HSE predicts that Cl6 Cs2 K1 La1 (P2<sub>1</sub>/c) has a calculated smallest valence-to-conduction band separation at the same k-point of 6.85 eV and a calculated energy gap including spin-orbit interaction of 6.72 eV.
HSE gives Ga2 P4 Sr3 (Pnnm) a calculated smallest valence-to-conduction band separation at the same k-point of 1.19 eV and a calculated energy gap including spin-orbit interaction of 1.18 eV.
HSE predicts that Ce1 K1 Se2 (R-3m) has a calculated smallest valence-to-conduction band separation at the same k-point of 3.14 eV.
r²SCAN+rVV10 gives Ba3As4O (P21/c) a calculated smallest valence-to-conduction band separation at the same k-point of 0.66 eV.
r²SCAN gives Tl2CeU3O12 (R-3m) a calculated smallest valence-to-conduction band separation at the same k-point of 2.04 eV and a calculated energy gap including spin-orbit interaction of 1.71 eV.
HSE predicts that Li5Fe3Sn2O10 (P-1) has a calculated smallest valence-to-conduction band separation at the same k-point of 1.71 eV and a calculated energy gap including spin-orbit interaction of 1.65 eV.
HSE predicts that Cs2 F12 K1 Pd3 (C2) has a calculated smallest valence-to-conduction band separation at the same k-point of 2.39 eV.
HSE gives Ni1 O8 S2 (C2/m) a calculated smallest valence-to-conduction band separation at the same k-point of 1.93 eV.
HSE gives F6 H8 N2 Na1 V1 (C2/m) a calculated smallest valence-to-conduction band separation at the same k-point of 3.61 eV.
HSE predicts that Cl2 Ge1 Sr3 (Immm) has a calculated smallest valence-to-conduction band separation at the same k-point of 0.48 eV, a calculated energy gap including spin-orbit interaction of 0.40 eV and a calculated minimum direct band gap with spin-orbit coupling of 0.48 eV.
HSE gives K2 Np1 O6 Pa1 (Fm-3m) a calculated smallest valence-to-conduction band separation at the same k-point of 2.79 eV.
GW (G₀W₀@r²SCAN) predicts that Sc1 Se3 Si1 (R-3) has a calculated smallest valence-to-conduction band separation at the same k-point of 2.63 eV, a Z<sub>VBM</sub> of 0.76, a Z(CBM) of 0.75, a calculated energy gap including spin-orbit interaction of 2.48 eV and a calculated minimum direct band gap with spin-orbit coupling of 2.62 eV.
HSE predicts that Nb1 O4 Y1 (I4<sub>1</sub>/amd) has a calculated smallest valence-to-conduction band separation at the same k-point of 5.69 eV and a calculated energy gap including spin-orbit interaction of 5.66 eV. In the lab, Nb1 O4 Y1 (C2/c) shows an optical gap of 4.4 eV (at an unstated temperature, from Tauc plots of transmittance, on a single crystal) and an optical gap of 4.3 eV (luminescence excitation spectrum).
HSE predicts that Ho2 K2 S6 U1 (C2/m) (remark: 4f levels left out) has a calculated smallest valence-to-conduction band separation at the same k-point of 2.83 eV.
r²SCAN+U gives Co2 I1 O6 (P2/m) a calculated smallest valence-to-conduction band separation at the same k-point of 0.92 eV and a calculated energy gap including spin-orbit interaction of 0.89 eV.
HSE predicts that In1 N3 O9 (Cc) has a calculated smallest valence-to-conduction band separation at the same k-point of 5.30 eV and a calculated energy gap including spin-orbit interaction of 5.30 eV.
HSE gives CaV2TeO8 (C2/m) a calculated smallest valence-to-conduction band separation at the same k-point of 2.94 eV, a calculated energy gap including spin-orbit interaction of 2.60 eV and a calculated minimum direct band gap with spin-orbit coupling of 2.88 eV.
HSE predicts that La4O3Br4 (Pmm2) has a calculated smallest valence-to-conduction band separation at the same k-point of 1.64 eV and a calculated energy gap including spin-orbit interaction of 1.22 eV.
r²SCAN gives In3PuS6 (P21/m) a calculated smallest valence-to-conduction band separation at the same k-point of 0.57 eV and a calculated energy gap including spin-orbit interaction of 0.37 eV.
HSE predicts that RbEuZrF7 (Cmcm) has a calculated smallest valence-to-conduction band separation at the same k-point of 2.50 eV.
r²SCAN+rVV10 gives K2RaCl4 (Cmcm) a calculated smallest valence-to-conduction band separation at the same k-point of 5.39 eV and a calculated energy gap including spin-orbit interaction of 5.38 eV.
HSE predicts that Au3 Na1 Se4 Ti1 (P-43m) has a calculated smallest valence-to-conduction band separation at the same k-point of 1.51 eV, a calculated energy gap including spin-orbit interaction of 0.98 eV and a calculated minimum direct band gap with spin-orbit coupling of 1.33 eV.
HSE predicts that Sr3Ni2O5 (Immm) has a calculated smallest valence-to-conduction band separation at the same k-point of 2.34 eV, a calculated energy gap including spin-orbit interaction of 2.34 eV and a calculated minimum direct band gap with spin-orbit coupling of 2.35 eV.
HSE predicts that Cd3SnS2F6 (C2/m) has a calculated smallest valence-to-conduction band separation at the same k-point of 3.02 eV, a calculated energy gap including spin-orbit interaction of 3.02 eV and a calculated minimum direct band gap with spin-orbit coupling of 3.02 eV.
HSE predicts that AgNpBr4 (P2/m) has a calculated smallest valence-to-conduction band separation at the same k-point of 3.02 eV.
r²SCAN+U predicts that Ba3 Fe2 O8 Ti1 (Ama2) has a calculated smallest valence-to-conduction band separation at the same k-point of 2.14 eV.
HSE gives Hf1 Sn1 Te4 Tl2 (P2/m) a calculated smallest valence-to-conduction band separation at the same k-point of 0.29 eV, a calculated energy gap including spin-orbit interaction of 0.26 eV and a calculated minimum direct band gap with spin-orbit coupling of 0.26 eV.
HSE predicts that Cl6 Pb1 Ru1 (C2/m) has a calculated smallest valence-to-conduction band separation at the same k-point of 1.77 eV.
HSE gives Mg1 P2 Ra1 Sr1 (Cmc2<sub>1</sub>) a calculated smallest valence-to-conduction band separation at the same k-point of 1.78 eV, a calculated energy gap including spin-orbit interaction of 1.58 eV and a calculated minimum direct band gap with spin-orbit coupling of 1.78 eV.
HSE predicts that Bi3 Cl2 Li1 O4 (Amm2) has a calculated smallest valence-to-conduction band separation at the same k-point of 3.97 eV, a calculated energy gap including spin-orbit interaction of 3.19 eV and a calculated minimum direct band gap with spin-orbit coupling of 3.70 eV.
HSE predicts that F7 Os1 (P-1) has a calculated smallest valence-to-conduction band separation at the same k-point of 1.58 eV.
HSE gives CsNiScS3 (P21/m) a calculated smallest valence-to-conduction band separation at the same k-point of 1.36 eV.